Compound  Space group  Case  lab value  Functional  Remark  Calculated direct band gap [eV]
Zn<sub>5</sub>SSe<sub>3</sub>Te  Imm2, orthorhombic  +0.8% equibiaxial strain in (001)  -  DFT-PBE  -  0.966
ScTaO4  P21  -0.5% uniaxial strain along [100]  -  rev-vdW-DF2  -  3.205
InGa<sub>3</sub>Al<sub>2</sub>P<sub>6</sub>  Cm, monoclinic  -  -  revTPSS  -  1.562
ordered GaP<sub>0.125</sub>As<sub>0.875</sub>  Cm, monoclinic  -  -  HSE06@PBE  -  1.029
In<sub>3</sub>Ga<sub>2</sub>P<sub>2</sub>As<sub>3</sub>  R3m, rhombohedral  under 3 GPa pressure  -  LAK  -  0.855
SnHfO<sub>3</sub>  Pm-3m, cubic  -  -  GLLB-SC  -  3.491
SnCdO<sub>2</sub>  Cm, monoclinic  -  -  HSE06@PBE  -  1.782
SnSe<sub>2</sub>  -  free-standing 2D crystal  -  DFT-r2SCAN  -  1.464
In2GaAlS6  Cm  -  -  HSE06@PBE  -  2.202
CuGaCl4  Cmmm  at 6 GPa  -  PBEsol+D3  -  0.429
Pb<sub>2</sub>HfTiO<sub>6</sub>  P4mm, tetragonal  -  -  GW (G0W0@PBE)  -  3.538
ordered Ge<sub>0.5</sub>Si<sub>0.5</sub>O<sub>2</sub>  P-42<sub>1</sub>m, tetragonal  -  -  HSE06@PBE  -  4.552
HgSnSeTe  Ima2  -  -  DFT-r2SCAN  doubtful: the gap is so narrow that the bands may be crossed or inverted  0.455
ordered Ga<sub>0.5</sub>Al<sub>0.5</sub>Sb  P3m1, trigonal  -  -  SCAN  -  0.252
ZrS<sub>2</sub>  P2<sub>1</sub>/c, monoclinic  +1.5% [001] uniaxial strain  -  HSE06@PBE  -  1.891
β-CsPbI<sub>3</sub>  -  -1.5% equibiaxial strain in (001)  -  DFT-r2SCAN  -  1.591
K2NaAlF6  Fm-3m  +2% biaxial strain in the (111) plane  -  HSE03  -  8.896
CdZn<sub>5</sub>Se<sub>6</sub>  P3m1, trigonal  -  CdZn5Se6 (alloy, F-43m): band gap = 2.43 eV (295 K, free-exciton photoluminescence)  PBE0@PBE  -  2.437
Ba4Zr3SnO12  P4/mmm  -2% biaxial strain in the (001) plane  -  DFT-r2SCAN  -  3.846
GaAl2As3  Imm2  -  -  DFT-PBE  -  1.210
LaY5Al2O12  Cm  +1.12% shear strain between [001] and [010]  -  HSE06@PBE  -  6.266
CsLiSO  P3m1, trigonal  -  -  DFT-HSE06  -  2.019
Pb<sub>2</sub>HfSnO<sub>6</sub>  Pmm2, orthorhombic  -  -  HSE06@PBE  -  3.934
zinc-blende GaSb  F-43m  -  band gap = 0.8 eV (80 K, optical absorption edge)  PBE0  -  1.772
rhombohedral GeTe  -  +1.5% strain along [11-20], no Poisson relaxation  -  SCAN  -  0.526
GaAl<sub>2</sub>B<sub>2</sub>As<sub>5</sub>  Imm2, orthorhombic  -3% strain along [100], no Poisson relaxation  -  DFT-HSE06  -  1.001
ordered AlP<sub>0.5</sub>Sb<sub>0.5</sub>  P3m1, trigonal  -  -  DFT-HSE06  -  0.920
In<sub>3</sub>GaAl<sub>2</sub>N<sub>6</sub>  P3m1, trigonal  -  -  HSE06@PBE  -  1.316
Ga<sub>2</sub>AlP<sub>2</sub>N  P3m1, trigonal  -  -  PBE0  -  0.522
rutile TiO<sub>2</sub>  P4<sub>2</sub>/mnm, tetragonal  -1% [100] uniaxial strain  unstrained TiO2 (rutile, P42/mnm): smallest direct gap = 3.2 eV  HSEsol  -  3.297
ordered Hg<sub>0.5</sub>Zn<sub>0.5</sub>S  P6<sub>3</sub>mc, hexagonal  +2.25% [1-100] uniaxial strain  -  PBE0@PBE  -  2.012
Sc<sub>2</sub>PCl<sub>2</sub>I  -  free-standing 2D crystal  -  rev-vdW-DF2  -  1.062